Calculated properties

crystal, space group, system, expt., functional, result
monoclinic Hf2Ti3Mo3N8, No. 6, 5 GPa, -, r²SCAN, mean density of states in a window of roughly ±0.4 eV centred on EF 0.351 states/eV per atom
Sn3Ge3As8, R-3m, at 2 GPa, -, GGA-PBE, mean density of states in a window of roughly ±0.4 eV centred on EF 0.564 states/eV per atom
hexagonal CrWB4, No. 187, -, -, GGA-PBE, mean density of states in a window of roughly ±0.4 eV centred on EF 0.360 states/eV per atom
trigonal Ta4WN4Cl4, No. 156, 6 GPa, -, GGA-PBEsol, mean density of states in a window of roughly ±0.4 eV centred on EF 0.471 states/eV per atom
GeSi6C7, R3m, -, -, vdW-DF-cx, mean density of states in a window of roughly ±0.4 eV centred on EF 0.202 states/eV per atom
ScFeGe, P-62m, spins ferromagnetic, "ScFeGe (hexagonal Fe2P-type, P-62m): ordered moment 0.53 μB (single crystal, for Fe, 4 K, single-crystal neutron diffraction)", r²SCAN, mean density of states in a window of roughly ±0.4 eV centred on EF 0.580 states/eV per atom; spin polarization around the Fermi energy -33.25 %; largest on-site spin moment 2.832 μB
Ti7Ru3Al4, P4mm, -, -, GGA-PBEsol, mean density of states in a window of roughly ±0.4 eV centred on EF 0.813 states/eV per atom
monoclinic Sn3CdSe4, No. 12, -, -, DFT-LDA, mean density of states in a window of roughly ±0.4 eV centred on EF 0.096 states/eV per atom
monoclinic Ta3Ir2Co6Al, No. 8, 3 GPa, -, vdW-DF-C09, mean density of states in a window of roughly ±0.4 eV centred on EF 1.107 states/eV per atom
orthorhombic ordered Zr0.25Ti0.75N, No. 65, uniaxial strain ∥ [100]: +3%, -, r²SCAN, mean density of states in a window of roughly ±0.4 eV centred on EF 0.398 states/eV per atom; total energy per atom referenced to zero strain 11.37 meV per atom; uniaxial normal stress (compression negative) 11.88 GPa
cubic Co3S4, No. 227, uniaxial strain ∥ [001]: -0.8%, -, GGA-PBE, mean density of states in a window of roughly ±0.4 eV centred on EF 0.659 states/eV per atom; total energy per atom referenced to zero strain 0.367 meV per atom; uniaxial normal stress (compression negative) -1.015 GPa
MoTiSe3Te, P21/m, on the lattice of HfTiSe3Te, -, rev-vdW-DF2, mean density of states in a window of roughly ±0.4 eV centred on EF 0.451 states/eV per atom
Ba2Sr2Sn3Si5, Cm, -3% biaxial strain in the (001) plane, -, GGA-PBE, "mean density of states in a window of roughly ±0.4 eV centred on EF 0.248 states/eV per atom; total energy per atom referenced to zero strain 13.35 meV per atom; average in-plane normal stress (+ tensile, − compressive) -2.289 GPa"
rhombohedral Na2Mn3VO8, No. 166, -, -, r²SCAN, mean density of states in a window of roughly ±0.4 eV centred on EF 0.323 states/eV per atom; spin polarization around the Fermi energy 84.43 %; largest on-site spin moment 3.346 μB
cubic MnTe2, No. 205, -, "ordered moment 4.28 μB (for Mn, 4 K, neutron diffraction)", GGA-PBE, mean density of states in a window of roughly ±0.4 eV centred on EF 0.721 states/eV per atom; spin polarization around the Fermi energy -22.42 %; largest on-site spin moment 3.294 μB
trigonal ScTa3Fe8, No. 156, treated as non-magnetic, -, WC, mean density of states in a window of roughly ±0.4 eV centred on EF 1.449 states/eV per atom
monoclinic Hf6C5, No. 12, "(001) biaxial strain, ε = +2.4%", -, GGA-PBEsol, "mean density of states in a window of roughly ±0.4 eV centred on EF 0.242 states/eV per atom; total energy per atom referenced to zero strain 20.40 meV per atom; average in-plane normal stress (+ tensile, − compressive) 10.20 GPa"
trigonal Al4B2N3P3, No. 156, -, -, DFT-LDA, mean density of states in a window of roughly ±0.4 eV centred on EF 0.183 states/eV per atom
monoclinic TaMo2ReS8, No. 10, 3 GPa, -, r²SCAN+D3(BJ), mean density of states in a window of roughly ±0.4 eV centred on EF 0.506 states/eV per atom
V3Al2N, P4132, "+3% biaxial strain in the (001) plane, other dimensions held", -, r²SCAN, "mean density of states in a window of roughly ±0.4 eV centred on EF 0.600 states/eV per atom; total energy per atom referenced to zero strain 30.42 meV per atom; average in-plane normal stress (+ tensile, − compressive) 12.88 GPa"
ZrTi7N4, Cm, +1% biaxial strain in the (001) plane, -, GGA-PBEsol, "mean density of states in a window of roughly ±0.4 eV centred on EF 0.527 states/eV per atom; total energy per atom referenced to zero strain 2.439 meV per atom; average in-plane normal stress (+ tensile, − compressive) 3.288 GPa"
orthorhombic VTa2NbO8, No. 65, "(010) biaxial strain, ε = -1%", -, GGA-PBEsol, "mean density of states in a window of roughly ±0.4 eV centred on EF 0.472 states/eV per atom; spin polarization around the Fermi energy 23.75 %; largest on-site spin moment 1.975 μB; total energy per atom referenced to zero strain 4.312 meV per atom; average in-plane normal stress (+ tensile, − compressive) -5.682 GPa"
orthorhombic HfMnZn, No. 40, -, -, GGA-PBEsol, mean density of states in a window of roughly ±0.4 eV centred on EF 0.933 states/eV per atom; largest on-site spin moment 0.003 μB
monoclinic ZrTiNb4N6, No. 5, -, -, GGA-PBEsol, mean density of states in a window of roughly ±0.4 eV centred on EF 0.403 states/eV per atom